Calculated properties

In the lab, ZnPt (P4/mmm) shows a volume of 14.40 Å³/atom (diffraction). Within r2SCAN, L10 ZnPt is found to have a mean atomic volume of 14.1 A^3/atom.